First-principles data

crystal & symmetry & system & theory & remark & calculated energy band gap [eV] & experimental value \\
\hline
AuCuSn8 & C222 & - & DFT-PBEsol & - & 0.00 & - \\
Ga2TeSe & P-6m2 & P-6m2 order with 5% unlike pairs & HSE06@PBE & - & 0.91 & GaTe0.5Se0.5 (alloy, monoclinic, C2/m): band gap 1.8 eV (nanostructure, photoluminescence) \\
ordered Hf0.25Zr0.75Se2 & P-4m2, tetragonal & pressurized to 1.5 GPa & PBE0@PBE & doubtful: the step to a band edge, which was taken from another method's bands, may not hold here & 1.69 & - \\
TiSiC2 & R3m, rhombohedral & [0001] axis strained by +2%, remaining dimensions unchanged & PW91 & - & 1.23 & - \\
Al2PAs & R3m & +3% biaxial strain in the (0001) plane, other dimensions held & GW (G0W0@PBEsol) & - & 2.05 & - \\
SrTiO3 & P4mm, tetragonal & - & DFT-PBE & - & 1.90 & SrTiO3 (perovskite): band gap 3.2 eV (n-type anode, band-gap light photon energy) \\
MgSnZn2O4 & Pm, monoclinic & - & DFT-PBEsol & - & 1.08 & - \\
InGaPAs & Pmm2 & - & hybrid DFT (HSE06) & - & 0.86 & - \\
YbReMnSb2 & P3m1, trigonal & pressurized to 4 GPa & MS2 & 4f levels left out & 0.00 & - \\
HfSnO4 & Cmmm, orthorhombic & (001) plane strained biaxially by -2.25%, remaining dimensions unchanged & HSE06@PBE & - & 4.55 & - \\
Re2WTiTe8 & Pm, monoclinic & pressurized to 1 GPa & PBE+D3(BJ) & - & 0.00 & - \\
Mo3C & Pnma, orthorhombic & - & LAK & - & 0.00 & - \\
ordered AlP0.75As0.25 & Cm, monoclinic & - & SCAN & - & 1.81 & - \\
ZnAl & Cm & - & DFT (r2SCAN) & - & 0.00 & - \\
InAlB2N4 & Pm & - & DFT (r2SCAN) & - & 1.30 & - \\
ordered Cd0.5Zn0.5O & P3m1, trigonal & pressurized to 20 GPa & DFT-PBEsol & doubtful: the gap is so narrow that the bands may be crossed or inverted & 0.02 & - \\
AgCuO & Cmme, orthorhombic & +3.6% uniaxial deformation along [001] & DFT-PBEsol & - & 0.15 & - \\
Li2VNbO6 & R-3, rhombohedral & at the lattice parameters of Li2TaNbO6 & DFT (r2SCAN) & - & 1.35 & - \\
TbIn2Ga & Fm-3m, cubic & at the lattice parameters of TbAg2Ga & DFT-PBEsol & - & 0.00 & - \\
ScSbSe2Te & - & sheet, +1% biaxial strain in its plane & DFT (LDA) & - & 0.62 & - \\
SbB2N3 & C2/m & - & rev-vdW-DF2 & - & 0.65 & - \\
ordered W0.5Mo0.5O3 & P2_1/m, monoclinic & (001)-plane biaxial strain: +3% & DFT-PBE & doubtful: the gap is so narrow that the bands may be crossed or inverted & 0.14 & - \\
Ga6NP5 & C222 & +2.4% biaxial strain in the (001) plane, other dimensions held & HSE06@PBE & - & 1.26 & - \\
ordered Hf0.25Zr0.75O2 & Amm2, orthorhombic & - & HSE06@PBE & - & 6.17 & - \\